Simulation summary

Measurements on CaO (Fm-3m) find a C44 of 80.6 GPa (298 K, quoted from Dragoo and Spain). PBE+D3 predicts that rock-salt CaO [Fm-3m] has a stiffness matrix element C44 of 75.22 GPa.
DFT (PBEsol) gives K5AgSe3 [P-62m] (+1.5% biaxial strain in the (0001) plane) (remark: without LO-TO splitting) a highest optical phonon frequency at Γ of 165 cm^-1.
DFT (PBEsol) predicts that tetragonal ordered K0.6Na0.4Br [I4/mmm] has a mean atomic volume of 31.9 Å3/atom.
PET-OMAD-S (machine-learned potential) predicts that Ta2AsP [Pmm2] has a mean atomic volume of 16.3 Å3/atom.
DFT (PBE) gives InAlSb2 [R3m] (at 2 GPa) a mean atomic volume of 31.8 Å3/atom.
DFT-LDA gives tetragonal CuNaS [P4/nmm] (+3% equibiaxial strain in (001)) a mean atomic volume of 16.2 Å3/atom.
HSE06@PBE predicts that monoclinic ordered MoS1.75Se0.25 [Pm] (+0.75% strain applied along the [010] axis) has a calculated direct gap Eg,dir of 1.812 eV.
DFT (PBE) predicts that Ba2NbSnO6 [P4/mmm] has a mean atomic volume of 15.0 Å3/atom.